{"formula": "BaPu4S8", "sg": "C2/m", "xc": "r²SCAN+rVV10", "formation energy [eV per atom]": -2.0}
{"formula": "ordered Hf0.5Ti0.5Se2", "sg": "P2/m", "xc": "r²SCAN+rVV10", "formation energy [eV per atom]": -1.4}
{"formula": "RbLuCu2P2", "sg": "P-3m1", "xc": "r²SCAN", "formation energy [eV per atom]": -0.8}
{"formula": "CaLaRhGe2", "sg": "C2/m", "xc": "r²SCAN", "formation energy [eV per atom]": -0.9}
{"formula": "Rb4AuO", "sg": "Cmcm", "xc": "r²SCAN+rVV10", "formation energy [eV per atom]": -0.6}
{"formula": "VIrCuGa", "sg": "F-43m", "xc": "r²SCAN", "formation energy [eV per atom]": -0.3}
{"formula": "SrAg3Ti4O12", "sg": "Im-3", "xc": "r²SCAN", "formation energy [eV per atom]": -2.4}
{"formula": "Ti4Au3Zn2", "sg": "C2/m", "xc": "r²SCAN", "formation energy [eV per atom]": -0.3}
{"formula": "HfTi4Bi4", "sg": "I4/m", "xc": "r²SCAN", "formation energy [eV per atom]": -0.3}
{"formula": "Ca2Au4Al5", "sg": "Fmmm", "xc": "r²SCAN", "formation energy [eV per atom]": -0.6}
{"formula": "Ba3In2Ga3", "sg": "P63/mmc", "xc": "r²SCAN", "formation energy [eV per atom]": -0.5}
{"formula": "Sc6SnGe2S3", "sg": "C2/m", "xc": "r²SCAN", "formation energy [eV per atom]": -1.4}
{"formula": "CsCoIO6", "sg": "P312", "xc": "r²SCAN", "formation energy [eV per atom]": -0.9}
{"formula": "TlHg2CdF8", "sg": "Pmmm", "xc": "r²SCAN", "formation energy [eV per atom]": -1.9}
{"formula": "Ca3Cr2Si3O12 garnet", "xc": "r²SCAN+U", "formation energy [eV per atom]": -3.1, "measured": "formation enthalpy = -6034.6 kJ/mol (uvarovite, 298 K)"}
{"formula": "ScNi6Ge6", "sg": "Immm", "xc": "r²SCAN", "formation energy [eV per atom]": -0.4}
{"formula": "Ba2Mg2Al15", "sg": "R-3m", "xc": "r²SCAN", "formation energy [eV per atom]": -0.1}
{"formula": "PbIn2Cl4", "sg": "Pbam", "xc": "r²SCAN+rVV10", "formation energy [eV per atom]": -1.1}
{"formula": "ThCo5", "sg": "P6/mmm", "xc": "r²SCAN", "formation energy [eV per atom]": 0.0, "measured": "formation enthalpy = -102 kJ/mol (high-temperature direct synthesis calorimetry)"}
{"formula": "La2CuIrO6", "sg": "P21/c", "xc": "r²SCAN", "formation energy [eV per atom]": -2.3}
{"formula": "CrGeO4", "sg": "Cmmm", "xc": "r²SCAN+U", "formation energy [eV per atom]": -2.0}
{"formula": "VFe2Ni6", "sg": "C2/m", "xc": "r²SCAN", "formation energy [eV per atom]": -0.1}
{"formula": "LiPtCl4", "sg": "C2/c", "xc": "r²SCAN+rVV10", "formation energy [eV per atom]": -1.1}
{"formula": "CaLaZnAl", "sg": "F-43m", "xc": "r²SCAN", "formation energy [eV per atom]": -0.3}
{"formula": "Ba2Pt6BP", "sg": "R-3m", "xc": "r²SCAN", "formation energy [eV per atom]": -0.7}
{"formula": "AgCuF3", "sg": "I4/mmm", "xc": "r²SCAN", "formation energy [eV per atom]": -1.5}
{"formula": "Rb3Mg2PuBr9", "sg": "P-3m1", "xc": "r²SCAN+rVV10", "formation energy [eV per atom]": -1.8}
{"formula": "ordered Ba0.5Sr0.5Fe2O4", "sg": "P-31m", "xc": "r²SCAN+U", "formation energy [eV per atom]": -2.2}
{"formula": "Pb(PF6)2", "sg": "P-4m2", "xc": "r²SCAN+rVV10", "formation energy [eV per atom]": -2.8}
{"formula": "MgCoGe", "sg": "P4/nmm", "xc": "r²SCAN", "formation energy [eV per atom]": -0.2}
{"formula": "Y6Ru5In", "sg": "Cmmm", "xc": "r²SCAN", "formation energy [eV per atom]": -0.4}
{"formula": "Mn2Ni3Ir3", "sg": "Pmmm", "xc": "r²SCAN", "formation energy [eV per atom]": -0.2}